{"formula": "Ga2NBr", "sg": "P3m1", "case": "lattice parameters set to Ga2NI values", "xc": "PBE", "calculated smallest direct gap [eV]": 0.589}
{"formula": "NaGeNO", "sg": "Pca21", "case": "sheared by +1.5% between the [001] and [010] axes", "xc": "PBEsol", "electron band mass [m_e]": 0.33}
{"formula": "fcc Pd", "expt.": "volume = 14.71 Å³/atom (diffraction)", "xc": "rSCAN", "mean atomic volume [A^3/atom]": 14.9}
{"formula": "perovskite-type RbNbO3", "sg": "Amm2", "xc": "PBE", "calculated smallest direct gap [eV]": 3.666}
{"formula": "B20 PtAl", "sg": "P213", "xc": "TPSS", "mean atomic volume [A^3/atom]": 14.7}
{"formula": "SnSiGe2O8", "sg": "Imm2", "xc": "MACE-MPA-0 (machine-learned potential)", "mean atomic volume [A^3/atom]": 10.0}
{"formula": "VOCl", "case": "sheet", "xc": "r2SCAN+rVV10", "valence band maximum below the vacuum level [eV]": 5.78}
{"formula": "Zn2SSe", "sg": "P-4m2", "case": "+3% biaxial strain in the (001) plane, other dimensions held", "xc": "revPBE", "calculated energy gap [eV]": 1.37}
{"formula": "strontium zirconium tin oxide Sr2ZrSnO6", "sg": "P4/mmm", "case": "under 3 GPa", "xc": "GW (G0W0 from PBE)", "calculated energy gap [eV]": 4.20}
{"formula": "Cs2AgAsCl6", "sg": "Fm-3m", "case": "lattice parameters set to Cs2AgSbCl6 values", "xc": "PBE", "softest optical mode frequency at q = 0 (negative if unstable) [cm-1]": -38.05, "average ε_∞": 4.337, "long-wavelength index of refraction (isotropic average)": 2.083, "birefringence (n_e − n_o)": 0.000}
{"formula": "lanthanum yttrium niobium oxide LaYNb2O8", "sg": "P2", "case": "-0.75% (100) biaxial strain", "xc": "r2SCAN", "electron band mass [m_e]": 1.84}
{"formula": "TaSi3C2Ge2", "sg": "Cmm2", "xc": "PBE", "mean density of states in a window of roughly ±0.2 eV centred on E_F [states/eV per atom]": 0.375}